Simulation summary

B$_{4}$Ba$_{2}$Ir$_{2}$Rh$_{3}$ [Fmmm, #69], wavelength: 633, thickness: 10
functional: r2SCAN, from the optical spectrum
plasma energy of the free electrons: 3.00 eV

rutile TiO2 [P42/mnm]
functional: HSE06
calculated band gap: 3.39 eV
experimental value: band gap 3.0 eV (rutile, direct)

CsBS2 [I4/mcm]
functional: r2SCAN+rVV10
volume: 32.0 Å³/atom

CaCu$_{2}$S$_{2}$ [P$\bar{3}$m1, #164]
functional: HSE06
calculated band gap: 2.48 eV

24R-CSi [R3m, #160]
functional: r2SCAN
volume: 10.3 Å³/atom
experimental value: volume 10.37 Å³/atom (24-layer polytype, diffraction)

TiZnAl2 [I-4m2]
functional: r2SCAN
remark: the magnetic order is undecided
largest atomic moment: 0.27 μB
magnetisation: 0.00 T
size of the spin polarisation at Fermi level: 0.0 %
lead of parallel spins over the best other order: -2.3 meV per magnetic atom

H$_{4}$MgNiTb [P2$_{1}$3, #198], compare: mixture
functional: LDA
remark: 4f levels left out
volume in LDA: 9.88 Å³ per atom
formation energy in LDA: -0.521 eV per atom

BAsO3 [P21]
functional: HSE06
calculated least direct gap: 5.84 eV

B$_{2}$H$_{2}$Na$_{2}$O$_{5}$ [P2/c, #13]
functional: HSE06
formation energy: -1.97 eV/atom

BrFRb$_{3}$ [P3m1, #156]
functional: rev-vdW-DF2
magnetic moment: 0.00 μB/atom

ordered RhIn$_{0.5}$Al$_{0.5}$ [Fm$\bar{3}$m, #225]
functional: r2SCAN
density: 9.67 g/cm³
cohesive energy: 4.97 eV/atom
states at Fermi level: 0.398 per eV per atom

AsKMg [P4/nmm, #129]
functional: r2SCAN+rVV10
calculated Kane energy of the transition across the least direct gap: 6.11 eV
calculated height of the onset of absorption above the band gap: 0.10 eV

IO$_{8}$Os$_{2}$Rb [P6$_{3}$/mmc, #194]
functional: r2SCAN+rVV10
formation energy: -1.06 eV/atom

Br$_{3}$RbSr [Pnma, #62]
functional: HSE06
calculated band gap: 5.73 eV

Nb$_{3}$Os [P4/mmm, #123]
functional: r2SCAN
phonon-limited resistivity at 300 K along the best direction in r2SCAN: 6.37 μΩ cm
ratio of the highest to the lowest resistivity by direction in r2SCAN: 1.21
phonon-limited resistivity at 77 K by Ziman's formula: 0.80 μΩ cm
rise of the phonon-limited resistivity with temperature at 300 K in r2SCAN: 0.38 % per K
Drude lifetime of the electrons at 300 K in r2SCAN: 18.4 fs
plasma energy in r2SCAN: 6.28 eV

PdTe$_{6}$Th$_{2}$ [Pm, #6]
functional: r2SCAN+rVV10
formation energy: -1.01 eV/atom

ordered RbAt$_{3}$I$_{0.5}$Br$_{0.5}$ [P1, #1]
functional: r2SCAN+rVV10
magnetic moment: 0.00 μB/atom

FH$_{2}$Li$_{3}$Pd$_{2}$ [I4/mmm, #139]
functional: r2SCAN
magnetic moment: 0.00 μB/atom

BiCuPb$_{3}$SnTe$_{6}$ [P6$_{3}$, #173]
functional: r2SCAN
formation energy: -0.28 eV/atom

cotunnite-type H$_{2}$Sr
functional: r2SCAN+rVV10
change of the mean refractive index with pressure: 7.75 10⁻³ per GPa
largest stress-optic coefficient: 4.14 per TPa
largest acousto-optic figure of merit for longitudinal sound: 2.77 10⁻¹⁵ s³/kg
largest Brillouin figure n⁷p²/ρv: 113 10⁻⁹ m² s/kg

CdGaPS [Pmn2$_{1}$, #31]
functional: r2SCAN
electron effective mass: 0.14 m_e

La$_{2}$MgRu [Fm$\bar{3}$m, #225]
functional: a learned potential, Reuss's bound at 300 K, on a structure that the potential relaxed and DFT didn't
Reuss bulk modulus at 300 K by a learned potential: 61.9 GPa

B$_{2}$Ru$_{3}$Y [P6/mmm, #191]
functional: r2SCAN
volume: 13.1 Å³/atom
experimental value: volume 13.13 Å³/atom (diffraction)

AlNaTe$_{2}$ [Pna2$_{1}$, #33]
functional: r2SCAN+rVV10
bulk modulus: 19 GPa

Ti2WGe2 [P4/mbm]
functional: r2SCAN
volume: 15.5 Å³/atom

HgI$_{6}$LaNa [P3, #143]
functional: r2SCAN with spin-orbit coupling
valley splitting of the valence edge in r2SCAN: 0.000 meV

CuGa$_{3}$InTl [P4/nmm, #129]
functional: anisotropic Eliashberg theory in PBEsol
superconducting temperature by anisotropic Eliashberg theory: 2.2 K

LiPt$_{2}$Zr [Fm$\bar{3}$m, #225]
functional: r2SCAN
formation energy: -0.95 eV/atom

BiMg$_{3}$Sb [P3m1, #156]
functional: r2SCAN
magnetic moment: 0.00 μB/atom

IrZn2 [Cmcm], element: Zn
functional: a learned potential, harmonic, on a structure that the potential relaxed and DFT didn't
lowest optical phonon at Γ (negative if imaginary) by a learned potential: 74 cm⁻¹
highest phonon at Γ without the LO shift by a learned potential: 247 cm⁻¹
lowest phonon among the waves that double the cell (negative if imaginary) by a learned potential: 48 cm⁻¹
most imaginary phonon (negative, or 0 if there is none) by a learned potential: 0 cm⁻¹
top of the phonon spectrum by a learned potential: 247 cm⁻¹
mean phonon frequency by a learned potential: 154 cm⁻¹

B$_{6}$Co$_{7}$Gd$_{3}$Ni$_{2}$ [Cmmm, #65]
functional: PBEsol, quasi-harmonic to first order
mean linear thermal expansion at 300 K by PBEsol: 7.9 10⁻⁶/K
mean linear thermal expansion from 300 to 1000 K by PBEsol: 9.2 10⁻⁶/K
mean Grüneisen parameter at 300 K by PBEsol: 1.54
thermal pressure coefficient at 300 K by PBEsol: 5.04 MPa/K

BCl$_{2}$Nb$_{2}$ [P$\bar{3}$m1, #164]
functional: r2SCAN+rVV10, from the Fermi surface
mean plasma frequency: 3.97 eV